Calculated properties

hybrid DFT (HSE06) gives W replacing Sc in N4 Sc4 Ti1 (I4/m) (1/16 substitution) (remark: doubtful: it includes the strain energy of another functional's geometry) a ΔE_sub of 2.85 eV. DFT (r2SCAN) predicts that Cd4 S5 Zn1(100) surface (Imm2) (t_film = 6.1 Å) has a surface energy σ of 0.49 J m⁻². DFT (r2SCAN) predicts that Al1 Cu2 Ti3 (P4/mmm) has an electronic density of states near the Fermi level (within about 0.4 eV) of 0.998 states/eV per atom. r²SCAN+rVV10 predicts that Ba1 Mn1 O6 Pt1(11-20) surface (P312) (t_film = 7.7 Å) has an electron work function of 5.91 eV. DFT (r2SCAN) predicts that HfNb3WC5 (R3m) has an electronic density of states near the Fermi level (within about 0.4 eV) of 0.312 states/eV per atom. DFT (r2SCAN) gives a neutral Ba vacancy (next to 4 Cu and 8 Ge) in Ba2CuGe3 (Fmmm) (24-atom cell) an avg. 1NN radial relaxation around the defect (+ outward, − inward) of 0.034 Å and a displacement d_max of the most displaced host atom of 0.125 Å. DFT (PBEsol) gives In substituting for Ir in IrAl3 (P63/mmc) (25% In) an electronic density of states near the Fermi level (within about 0.4 eV) of 0.226 states/eV per atom. DFT-LDA predicts that the (101) surface of WRu3Si2 (P4/mmm) (11.0 Å film) has an electron work function of 4.61 eV. MACE-MPA-0 (machine-learned potential) gives Cu2 Si2 U1 (I4/mmm) a volume per atom of 15.8 Å³ per atom. Measurements on it find a volume of 15.75 Å³/atom (diffraction). SOGGA gives Cu2 Si2 Sr1(100) surface (I4/mmm) (t_film = 8.3 Å) (remark: doubtful: it includes the strain energy of another functional's geometry) a surface energy σ of 1.33 J m⁻². PET-OMat-S (machine-learned potential) gives Hf replacing Zr in Y1 Zn9 Zr2 (C2/m) (1/6 substitution) a ΔE_sub of 0.26 eV. DFT (r2SCAN) gives Ta substituting for Co in Heusler MnCo2Si (Fm-3m) (1 in 16) an electronic density of states near the Fermi level (within about 0.4 eV) of 0.406 states/eV per atom, a net μ_spin per cell of 37.24 Bohr magnetons and a maximum spin magnetic moment on a single atom of 3.196 Bohr magnetons. HISS predicts that Ca1 Ge3 V1(10-10) surface (P63/mmc) (t_film = 21.3 Å) has a theoretical band gap of 0.00 eV. rVV10 predicts that vanadium replacing W in Mo2 Se2 Te4 W1 (P-6m2) (1/4 substitution) has a ΔE_sub of -0.59 eV. DFT (r2SCAN) predicts that the (100) surface of Hg4ZnSe4Te (Imm2) (8.6 Å film) has an ionization potential of 5.51 eV. DFT-LDA gives Ga4Al2P3As3 (P-4m2) (remark: doubtful: it includes the strain energy of another functional's geometry) a ΔHf of -0.43 eV atom⁻¹. DFT (r2SCAN) predicts that a neutral vacant Sb site in Ir2 La5 Sb1 (Fmmm) (calculated in a cell of 32 atoms) has an avg. 1NN radial relaxation around the defect (+ outward, − inward) of 0.037 Å and a displacement d_max of the most displaced host atom of 0.092 Å. MACE-MPA-0 (machine-learned potential) predicts that M-type GdTaO4 has a ΔHf of -3.41 eV atom⁻¹. DFT (PBEsol) predicts that C1 Hf1 N2 Nb3 (Imm2) (remark: without LO-TO splitting) has a highest optical phonon frequency at Γ of 665 1/cm. r²SCAN+SOC gives In3Ga3P2Sb4 (Cm) an electronic density of states near the Fermi level (within about 0.4 eV) of 0.081 states/eV per atom. hybrid DFT (HSE06) gives chalcopyrite CdSnAs2 (I-42d) a theoretical HOMO-LUMO energy gap ΔEHL of 0.185 eV. HSE03 gives Be1 Mn1 Se2 (P-4m2) a theoretical band gap of 1.77 eV. DFT (r2SCAN) gives Sr replacing Cs in Cs1 K1 O4 Pt2 (Pm) (1/4 substitution) an a of 4.884 Å, a b of 6.028 Å, a c lattice constant of 6.259 Å, an average nearest-neighbor distance at the 9-coordinate dopant site of 2.800 Å and a lattice volume change on a per-atom basis of -6.642 %. AM05 gives Al2 B1 La1 Ru2 (P4/mmm) a theoretical band gap of 0.00 eV.